DFT results

crystal  space group  system  method  remark  result  expt.
KOsOBr4  C2/m  uniaxial strain ∥ [001]: -1.6%  r²SCAN+D3(BJ)  -  distance from Br to its farthest first-shell neighbor 2.523 Å; average transverse strain 0.367 %  -
chromium iron silicide (CrFe5Si2)  I4/mmm  in the CrFe5Al2 lattice  DFT (r2SCAN)  doubtful: the cell isn't fully relaxed  net magnetic moment μ 1.61 μB per atom  -
cadmium mercury zinc telluride (Cd2HgZn2Te5)  I-4m2  -  DFT (LDA)  doubtful: it includes the strain energy of another functional's geometry  formation energy per atom -0.30 eV atom⁻¹  -
MgPb4SSe4  I4/m  -  DFT (r2SCAN)  -  average volume per atom 27.3 Å³/atom  -
LaGdO3  P2/c  -  DFT (PBEsol)  doubtful  me* 3.78 mₑ  -
In7As4Sb3  R3  -  DFT (r2SCAN)  -  formation energy per atom -0.32 eV atom⁻¹  -
CsZn4Sb2As  P4/mmm  -  PET-OMat-S (machine-learned potential)  -  second-order elastic constant C44 11.09 GPa; Poisson's ratio from the Hill-averaged bulk and shear moduli 0.296; longitudinal sound velocity vl (polycrystalline) 2.732 km s⁻¹; vt (polycrystal) 1.470 km s⁻¹; Debye temperature ΘD from the average sound velocity 161.7 K  -
copper tungsten oxide (Cu2WO5)  C2/m  -  DFT (PBEsol)  -  density of states N(E) averaged over approximately EF ± 0.4 eV 0.430 states/eV per atom; largest local spin magnetic moment μ_spin 0.000 μB  -
CsCl-type uranium monoarsenide  -  -  DFT (r2SCAN)  -  formation energy per atom -0.96 eV atom⁻¹  UAs (Fm-3m): formation enthalpy = -234.3 kJ/mol (298.15 K, National Bureau of Standards selected thermochemical value)
Zr-Ni-Al compound Zr5Ni4Al  P4/m  uniaxial strain ∥ [110]: -1.6%  DFT (PBEsol)  -  average volume per atom 16.5 Å³/atom  -
VPd6In  P4/mmm  -  DFT (PBEsol)  -  average volume per atom 14.8 Å³/atom  -
barium zirconium palladium antimonide (BaZrPd2Sb2)  P-3m1  -  WC  -  density of states N(E) averaged over approximately EF ± 0.2 eV 0.496 states/eV per atom  -
HgCd3Se3Te  P3m1  in the HgZn3Se3Te lattice  HISS  -  calculated Eg^dir 0.947 eV  -
CaIn2Po4  I422  -  PET-MAD-S 1.6 (machine-learned potential)  -  lowest optical-branch frequency at the BZ center (negative for an imaginary mode) 20.00 cm⁻¹  -
Fe-Pd-Ni compound Fe2Pd3Ni3  Pmmm  -3% biaxial strain parallel to (001)  PBEsol+SOC  -  density of states N(E) averaged over approximately EF ± 0.2 eV 0.833 states/eV per atom; largest local spin magnetic moment μ_spin 3.032 μB; maximum absolute m_orb over all atomic sites 0.061 μB  -
Rb2MgCl2Br2  I4/mmm  -  SevenNet-l3i5 (machine-learned potential)  without LO-TO splitting  highest Γ-point phonon frequency 221 cm⁻¹  -
Cr-Ni-Pb compound CrNi6Pb  P4/mmm  -  DFT (PBEsol)  -  net magnetic moment μ 0.23 μB per atom  -
Cr-Ru compound Cr7Ru  I4/mmm  -  MACE-MPA-0 (machine-learned potential)  -  K0 209 GPa  -
calcium aluminum gallium telluride (Ca2Al3GaTe8)  C2  -  PET-OMAD-S (machine-learned potential)  doubtful: it relaxed to a cell whose proportions differ from the given one's by over 8%  average volume per atom 31.9 Å³/atom  -
Hg2Cd3Se4Te  Imm2  -  hybrid DFT (HSE06)  -  formation energy per atom -0.55 eV atom⁻¹  -
Au-Zn-Ga compound Au8Zn2Ga  C2/m  -  DFT (LDA)  -  calculated E_gap 0.00 eV  -
MoP2  Cmc21  -0.8% biaxial strain in the (001) plane  SevenNet-0 (machine-learned potential)  -  average volume per atom 14.8 Å³/atom  -
PbHg3SSe3  P3m1  -4.5% biaxial strain parallel to (0001)  DFT (PBEsol)  -  calculated E_gap 0.00 eV  -
nickel nitride (Ni8N)  Fm-3m  uniaxial ε_[001] = +1.5%, ε⊥ = 0  DFT (PBEsol)  -  density of states N(E) averaged over approximately EF ± 0.2 eV 1.417 states/eV per atom; degree of spin polarisation around EF -42.59 %; largest local spin magnetic moment μ_spin 0.622 μB; MAE (positive for easy axis) -0.004 meV/atom; magnetocrystalline anisotropy energy density (positive for an easy axis) -0.063 MJ/m³; M_orb for the most magnetic atomic species 0.022 μB  -
alpha-La2WO6  -  -1.5% biaxial strain parallel to (001)  hybrid DFT (HSE06)  -  calculated Eg^dir 4.373 eV; hole eff. mass (directional harmonic avg.) 2.364 mₑ  -
yttrium rhenium platinum silicide (Y2RePt3Si4)  P-4m2  -  DFT (PBEsol)  -  K0 177 GPa  -
barium strontium sulfide (BaSr3S4)  P4/mmm  -  AM05  -  K0 50 GPa  -
barium platinum arsenide (BaPt2As)  I-42d  -  PET-OMat-S (machine-learned potential)  -  formation energy per atom -0.76 eV atom⁻¹  -
KNiAu3C6N6  P312  -  DFT (r2SCAN)  doubtful  formation energy per atom 0.08 eV atom⁻¹  -
Pb3SnMgTe5  R3m  -  DFT (r2SCAN)  -  unit-cell parameter a 4.516 Å; c-axis lattice parameter 55.55 Å; density 7.122 g/cc; average distance from each atom to its closest neighbor 3.166 Å; shortest Mg nearest-neighbour distance 3.027 Å; distance from Mg to its farthest first-shell neighbor 3.076 Å  -
Fe5Pt2PdNi2  P4/mmm  +1.2% biaxial strain in the (100) plane  DFT (PBEsol)  -  density of states N(E) averaged over approximately EF ± 0.2 eV 0.720 states/eV per atom; degree of spin polarisation around EF -49.52 %; largest local spin magnetic moment μ_spin 2.787 μB; mean in-plane stress σ∥ (positive = tensile) 5.036 GPa  -
hafnium cobalt nickel silicide (HfCo2NiSi5)  P3m1  -  DFT (PBEsol)  -  density of states N(E) averaged over approximately EF ± 0.2 eV 0.395 states/eV per atom  -